Calculated properties

At the HSE06 hybrid DFT level, In7P6As in R3m shows a calculated energy band gap of 1.07 eV.

According to rev-vdW-DF2, Zr4InAl in P-6m2 (remark: doubtful: it includes the strain energy of another functional's geometry) has a formation energy per atom of -0.31 eV per atom.

At the DFT (PBEsol) level, Pt5Cd in P4/mmm (remark: without LO-TO splitting) shows a highest Γ-point phonon frequency of 188 1/cm.

According to PET-MAD-S 1.6 (machine-learned potential), Al8Si in I4/mmm has a polycrystalline shear modulus in the Voigt-Reuss-Hill approximation of 24.00 GPa, a VRH-averaged elastic modulus E of 66.02 GPa, an elastic modulus C11 of 123.3 GPa, an elastic modulus C12 of 64.47 GPa, an elastic modulus C13 of 76.84 GPa and an elastic modulus C33 of 110.7 GPa.

According to MGGAC, LuZnAsO in R-3m has a calculated energy band gap of 1.03 eV.

At the HSE06 hybrid DFT level, ZnSiN2 in P3m1 shows a calculated energy band gap of 2.08 eV.

According to DFT (PBEsol), Y6CoO12 in R-3 (on the lattice of Sc6CoO12) (remark: without LO-TO splitting) has a highest Γ-point phonon frequency of 759 1/cm.

According to GFN1-xTB (tight binding), 3R-WS2 in R3m (at 6 GPa) has a mean atomic volume of 15.7 Å³ per atom. In the lab, WS2 (R3m) at ambient pressure shows a volume of 17.74 Å³/atom (diffraction).

At the DFT (PBEsol) level, MgCN2 in R-3m (+0.5% (11-20) biaxial strain) shows a calculated direct gap Eg,dir of 4.489 eV.

At the HSE06+D3 level, S in Cmme (at 1 GPa) shows a maximum distance from S to its first-shell neighbors of 1.859 Å and a change in cell volume of -9.986 %.

According to HSE06 hybrid DFT, MgTa3B8 in P6/mmm has a mean atomic volume of 9.2 Å³ per atom.

According to DFT (PBEsol), Ba2SiO4 in I4/mmm has a mean electronic dielectric constant ε∞ of 4.319, a long-wavelength index of refraction (isotropic average) of 2.078 and a linear birefringence (e-ray index minus o-ray index) of -0.039. Measurements on Ba2SiO4 (Pnma) find a refractive index of 1.81 (at 589 nm, least principal value, immersion).

At the DFT (PBEsol) level, CoAuSn2 in P-3m1 shows a lowest zone-centre optic mode frequency (negative when imaginary) of 98.60 1/cm, a phonon resistivity ρph perpendicular to c at T = 300 K of 7.974 μΩ·cm, a phonon contribution to the c-axis resistivity at 300 K of 30.21 μΩ·cm, a λep of 0.313 and an electron MFP at 300 K of 10.17 nm.

At the r2SCAN meta-GGA level, SnGeSi6 in Pmm2 (at 2 GPa) shows a mean atomic volume of 21.6 Å³ per atom.

According to HSE06 hybrid DFT, ZrPt5As in P4/mmm (remark: doubtful: it includes the strain energy of another functional's geometry) has a formation energy per atom of -0.88 eV per atom.

At the HSEsol level, SnSi5C4Ge2 in P3m1 shows a calculated energy band gap of 0.00 eV.

At the DFT (PBEsol) level, Mg2CdZn3S6 in P3m1 (remark: without LO-TO splitting) shows a highest Γ-point phonon frequency of 404 1/cm.

At the DFT (PBEsol) level, BeHgS2 in P-4m2 (uniaxial [001] strain of -0.75%) shows a calculated energy band gap of 1.07 eV.

According to DFT (PBEsol), InAl4P5 in Imm2 has a lowest zone-centre optic mode frequency (negative when imaginary) of 71.78 1/cm, a mean electronic dielectric constant ε∞ of 8.775 and a long-wavelength index of refraction (isotropic average) of 2.962.

At the r2SCAN meta-GGA level, Ta5NbSi4 in P4/m shows a mean atomic volume of 15.7 Å³ per atom.

At the B1WC level, Ba3O2Te in P-3m1 shows a calculated energy band gap of 1.36 eV.

According to MS-PBEl, MoO3 in Pnna has a calculated energy band gap of 2.06 eV. Experimentally, MoO3 (α, orthorhombic) has a band gap of 3.0 eV (bulk, approximate value).

At the r2SCAN meta-GGA level, GaAlN2 in Pmmn (remark: without LO-TO splitting) shows a highest Γ-point phonon frequency of 707 1/cm.

According to GAM, ilmenite-type ZnSnO3 has a calculated direct gap Eg,dir of 1.643 eV. When it is measured, the band gap is 3.7 eV (powder, optical absorption).